Simulation summary

According to GFN1-xTB (tight binding), Ge1 Si2 Sn3 in P3m1, No. 156 has an elastic tensor component C44 of 18.02 GPa, a ν_VRH of 0.355, a Vickers hardness HV from an empirical formula of 3.276 GPa, a polycrystalline P-wave velocity of 4.462 km s⁻¹, an isotropic aggregate VS of 2.116 km s⁻¹ and a θD^el of 234.2 K.
At the WC level, La1 Zn1 in Pm-3m, No. 221 shows an elastic tensor component C44 of 38.42 GPa, a ν_VRH of 0.288, a polycrystalline P-wave velocity of 3.637 km s⁻¹, an isotropic aggregate VS of 1.985 km s⁻¹ and a θD^el of 224.9 K.
According to MACE-MPA-0 (machine-learned potential), Bi1 O6 Sr2 V1 in P4/mmm, No. 123 (remark: not the ground state) has an elastic tensor component C44 of 42.80 GPa, a ν_VRH of 0.285, a polycrystalline P-wave velocity of 5.821 km s⁻¹, an isotropic aggregate VS of 3.190 km s⁻¹ and a θD^el of 433.9 K.
At the EAM (force field) level, Al1 Cu1 Pt1 in P3m1, No. 156 (remark: doubtful: it relaxed to a cell whose proportions differ from the given one's by over 8%) shows an elastic tensor component C44 of 39.19 GPa, a ν_VRH of 0.359, a polycrystalline P-wave velocity of 4.299 km s⁻¹, an isotropic aggregate VS of 2.017 km s⁻¹ and a θD^el of 280.6 K.
According to PET-OMAD-S (machine-learned potential), Br6 Cs2 Cu1 Sb1 in P4/mmm, No. 123 has an elastic tensor component C44 of 9.97 GPa.
At the rVV10 level, Cu in Fm-3m shows an elastic tensor component C44 of 75.17 GPa, a ν_VRH of 0.343, a polycrystalline P-wave velocity of 4.821 km s⁻¹, an isotropic aggregate VS of 2.358 km s⁻¹ and a θD^el of 342.7 K. When it is measured, the C44 is 75.4 GPa (fcc), the Poisson's ratio is 0.33 (polycrystal, cast), the longitudinal speed of sound is 4700 m/s (typical value), the transverse speed of sound is 2270 m/s (298 K, rolled) and the Debye temperature is 343 K (calorimetric, low temperature).
According to SevenNet-0 (machine-learned potential), Al1 Ga2 In1 O6 in R3, No. 146 has an elastic tensor component C44 of 65.37 GPa, a ν_VRH of 0.319, a polycrystalline P-wave velocity of 6.889 km s⁻¹, an isotropic aggregate VS of 3.550 km s⁻¹ and a θD^el of 542.2 K.
At the PET-OMat-S (machine-learned potential) level, AlB2-type ZrB2 shows an elastic tensor component C44 of 250.6 GPa, a ν_VRH of 0.129, a polycrystalline P-wave velocity of 9.297 km s⁻¹, an isotropic aggregate VS of 6.068 km s⁻¹ and a θD^el of 910.2 K. Experiment gives it a C44 of 247.5 GPa (single crystal, 300 K), a Poisson's ratio of 0.15 (hexagonal) and a Debye temperature of 585 K.